Simulation summary

[LDA] w-BN [P63mc]: lowest zone-centre optic mode frequency (negative when imaginary) = 475.4 cm-1, mean electronic dielectric constant ε_∞ = 4.576, polarization-averaged long-wavelength refractive index = 2.139, birefringence (n_e − n_o) = 0.036; vs experiment: BN (hexagonal layered (hBN), P63/mmc): size of the birefringence = 0.9 (single crystal, at 250 nm, optically negative, imaging spectroscopic ellipsometry); BN (phase not stated): electronic permittivity = 4.5 (optical dielectric constant); BN (zincblende, F-43m): refractive index = 2.1
[r²SCAN] epsilon-Cu3Sn [Pmmn], +1.6% biaxial strain in the (001) plane: distance from tin to the furthest atom in its first coordination sphere = 2.787 Å, (001) out-of-plane strain = -2.167 %
[r2SCAN+D3(BJ)] ZrTaS4 [Cm] (remark: without LO-TO splitting): highest-frequency Γ mode without LO–TO splitting = 391 cm-1
[r²SCAN] SrAgPtSi2 [I-4m2]: density of electronic states g(E) within roughly 0.2 eV on either side of the Fermi level = 0.433 states/eV per atom, Drude ħω_p (rms average over x, y and z) = 5.160 eV, bare in-plane plasma frequency ω_p,ab = 4.930 eV, bare c-axis plasma frequency ω_p,c = 5.593 eV, direction-averaged ρλ = 13.52 10⁻¹⁶ Ω m², basal-plane ρλ = 14.29 10⁻¹⁶ Ω m²
[r²SCAN] Ga1 Ir2 Mg1 [Fm-3m, no. 225]: lowest zone-centre optic mode frequency (negative when imaginary) = 144.9 cm-1
[HSEsol] Al3 As2 In1 Sb2 [R3m, no. 160]: calculated band gap E_g = 0.94 eV
[r2SCAN+rVV10] Al5 Ir4 Ta1 [P4/mmm, no. 123]: calculated band gap E_g = 0.00 eV
[LDA] Al1 Cu1 I4 [I-4, no. 82] (remark: without LO-TO splitting): highest-frequency Γ mode without LO–TO splitting = 327 cm-1
[WC] La1 Rb1 Se2 [R-3m, no. 166]: directionally averaged hole effective mass (harmonic mean) = 0.606 m0
[r²SCAN] Au1 Ba1 Sn1 [P63/mmc, no. 194]: ΔE_f = -0.77 eV per atom
[HSE06] Al2 In1 N4 Sc1 [R-3m, no. 166], under biaxial strain of -1.2% in the (0001) plane: calculated band gap E_g = 2.66 eV
[PBEsol+DMFT] Ni1 Sn1 [P63/mmc, no. 194], at the lattice parameters of PtSn: largest persistent d-electron local moment in the paramagnet = 0.094 μ_B, largest instantaneous d-electron local moment = 0.996 μ_B, quasiparticle mass enhancement = 1.387